Crystal & Symmetry & Case & Method & Result & experiment \\
\hline
magnesium zinc oxide MgZnO2 & Pm & (001) plane strained biaxially by -0.75% & DFT-PBE & distance from magnesium to the furthest atom in its first coordination sphere 1.998 Å; (001) out-of-plane strain 0.763 % & - \\
osmium ruthenium arsenide OsRuAs4 & P2/m & uniaxial [001] strain of +1.5%, laterally clamped & GW (G0W0 from PBE) & theoretical band gap Eg 0.8 eV & - \\
titanium rhenium silicide TiReSi & P-62m & uniaxially strained by +1% along [0001] & DFT-r2SCAN & volume 14 Å³ per atom & - \\
Mg3SSe2 & I-4m2 & - & DFT-r2SCAN & incompressibility 53 GPa & - \\
Ge2STe & Pm & -1.6% biaxial strain in the (100) plane & DFT-PBE & unit-cell parameter a 4.421 Å; cell parameter along the b axis 3.940 Å; unit-cell edge length c 5.924 Å; density ρ 4.941 g/cc; average nearest-neighbor distance 2.558 Å; distance from tellurium to the closest atom in its first coordination shell 2.830 Å & - \\
pyrochlore Hg2Ni2OF6 & - & - & PBE+U & unit-cell parameter a 10.51 Å & a = 10.326 Å (diffraction) \\
CaF2-type NiSi2 & - & - & DFT (LDA) & frequency of the lowest Γ-point optical mode (negative values denote imaginary frequencies) 314.3 cm^-1 & - \\
smithsonite (ZnCO3) & R-3c & uniaxially strained by -1.2% along [0001] & DFT-PBEsol & avg. transverse strain εT 0.265 % & - \\